Ca1 Ni2 P2 in I4/mmm (on the lattice of YNi2P2) was studied in r2SCAN, where its density of states within about 0.2 eV of the Fermi energy equals 0.420 states/eV per atom, its orientationally averaged unscreened plasma frequency equals 4.688 eV, its bare in-plane plasma frequency ω<sub>p</sub>,ab equals 4.327 eV, its free-carrier plasma energy in the c direction equals 5.338 eV, its direction-averaged ρλ equals 12.25 10⁻¹⁶ Ω m² and its ρ<sub>0λ</sub> within the basal plane equals 13.83 10⁻¹⁶ Ω m². Within PBEsol, Mo2 W1 in P-3m1 is found to have a density of states within about 0.2 eV of the Fermi energy of 0.554 states/eV per atom, an average band velocity magnitude at E<sub>F</sub> of 7.622 10⁵ m/s, an orientationally averaged unscreened plasma frequency of 8.163 eV, a bare in-plane plasma frequency ω<sub>p</sub>,ab of 8.082 eV, a free-carrier plasma energy in the c direction of 8.322 eV and a direction-averaged ρλ of 6.764 10⁻¹⁶ Ω m². B2 HfRu was studied in PBEsol, where its density of states within about 0.2 eV of the Fermi energy equals 0.228 states/eV per atom, its average band velocity magnitude at E<sub>F</sub> equals 7.346 10⁵ m/s, its G<sub>VRH</sub> equals 105.0 GPa, its E<sub>Hill</sub> equals 271.2 GPa, its elastic stiffness constant C<sub>11</sub> equals 406.4 GPa and its elastic stiffness constant C<sub>12</sub> equals 121.7 GPa. L12 Ag3Au in Pm-3m was studied in r2SCAN+D3(BJ), where its density of states within about 0.2 eV of the Fermi energy equals 0.251 states/eV per atom and its average band velocity magnitude at E<sub>F</sub> equals 11.27 10⁵ m/s. Within PBE+SOC, Hf3MoN4 in P-6m2 is found to have a density of states within about 0.2 eV of the Fermi energy of 0.522 states/eV per atom. C1 N2 Nb1 Zr2 in I4mm was studied in r2SCAN, where its density of states within about 0.2 eV of the Fermi energy equals 0.310 states/eV per atom, its orientationally averaged unscreened plasma frequency equals 6.510 eV, its bare in-plane plasma frequency ω<sub>p</sub>,ab equals 7.555 eV, its free-carrier plasma energy in the c direction equals 3.603 eV, its direction-averaged ρλ equals 9.207 10⁻¹⁶ Ω m² and its ρ<sub>0λ</sub> within the basal plane equals 7.058 10⁻¹⁶ Ω m². C1 N2 Ti2 V1 in I4mm was studied in PBE, where its density of states within about 0.2 eV of the Fermi energy equals 0.458 states/eV per atom. Within PBE, AlB2-type MgB2 in P6/mmm is found to have a density of states within about 0.2 eV of the Fermi energy of 0.234 states/eV per atom, an average band velocity magnitude at E<sub>F</sub> of 8.393 10⁵ m/s, an orientationally averaged unscreened plasma frequency of 7.017 eV, a bare in-plane plasma frequency ω<sub>p</sub>,ab of 7.155 eV, a free-carrier plasma energy in the c direction of 6.731 eV and a direction-averaged ρλ of 9.136 10⁻¹⁶ Ω m². Measurements on MgB2 (P6/mmm) find a plasma energy of 6.3 eV (roughly, along c, from the spectral weight below 1.7 eV, at room temperature, by ellipsometry and reflectivity, on a single crystal) and a plasma energy of 6.3 eV (in the basal plane, 295 K, ellipsometry and reflectivity). Within optB88-vdW, C3 Ti2 Zr1 in P-3m1 is found to have a density of states within about 0.2 eV of the Fermi energy of 0.151 states/eV per atom. L12 Ni<sub>3</sub>Ge (+2.4% uniaxial strain along [111], other dimensions held) was studied in LDA (remark: doubtful), where its density of states within about 0.2 eV of the Fermi energy equals 0.477 states/eV per atom. Within r2SCAN, fcc Ir in Fm-3m (+4.5% shear strain between [001] and [110]) is found to have a density of states within about 0.2 eV of the Fermi energy of 0.885 states/eV per atom, an average band velocity magnitude at E<sub>F</sub> of 8.034 10⁵ m/s, an orientationally averaged unscreened plasma frequency of 10.82 eV, a direction-averaged ρλ of 3.702 10⁻¹⁶ Ω m², an E<sub>strain</sub> of 25.14 meV atom⁻¹ and a shear component of the stress tensor of 12.62 GPa. In the lab, Ir (Fm-3m) shows a product of resistivity and mean free path of 3.8 10⁻¹⁶ Ω m² (film, 295 K, by Fuchs' model, Fuchs-Sondheimer fit of resistivity against thickness). fcc La in Fm-3m (+2% biaxial strain in the (001) plane) was studied in r2SCAN, where its density of states within about 0.2 eV of the Fermi energy equals 1.837 states/eV per atom, its average band velocity magnitude at E<sub>F</sub> equals 4.217 10⁵ m/s, its orientationally averaged unscreened plasma frequency equals 5.321 eV, its bare in-plane plasma frequency ω<sub>p</sub>,ab equals 5.332 eV, its free-carrier plasma energy in the c direction equals 5.299 eV and its direction-averaged ρλ equals 8.144 10⁻¹⁶ Ω m². Within LDA (VWN), Co1 Ni1 Si4 in R-3m is found to have a density of states within about 0.2 eV of the Fermi energy of 0.183 states/eV per atom. Within PBEsol, CsCl-type YZn is found to have a density of states within about 0.2 eV of the Fermi energy of 1.141 states/eV per atom, an average band velocity magnitude at E<sub>F</sub> of 2.918 10⁵ m/s, an orientationally averaged unscreened plasma frequency of 4.174 eV and a direction-averaged ρλ of 10.04 10⁻¹⁶ Ω m². Within PBE, Cu1 Sn3 in P4/mmm is found to have a density of states within about 0.2 eV of the Fermi energy of 0.448 states/eV per atom. Hf2 N4 Ti1 Zr1 in I-4m2 was studied in PBEsol, where its density of states within about 0.2 eV of the Fermi energy equals 0.349 states/eV per atom, its G<sub>VRH</sub> equals 170.4 GPa, its E<sub>Hill</sub> equals 424.6 GPa, its elastic stiffness constant C<sub>11</sub> equals 609.4 GPa, its elastic stiffness constant C<sub>12</sub> equals 114.8 GPa and its elastic stiffness constant C<sub>13</sub> equals 114.1 GPa.